Benchmark for SrSbSe2F (P4/nmm)

Lattice constant a: lab: 4.193 Å (powder diffraction) | calculated: PBE+D3(BJ) 4.076 Å; r2SCAN+D3(BJ) 4.077 Å
Lattice constant c: lab: 14.214 Å (powder diffraction) | calculated: r2SCAN+D3(BJ) 14.3 Å; PBE+D3(BJ) 14.27 Å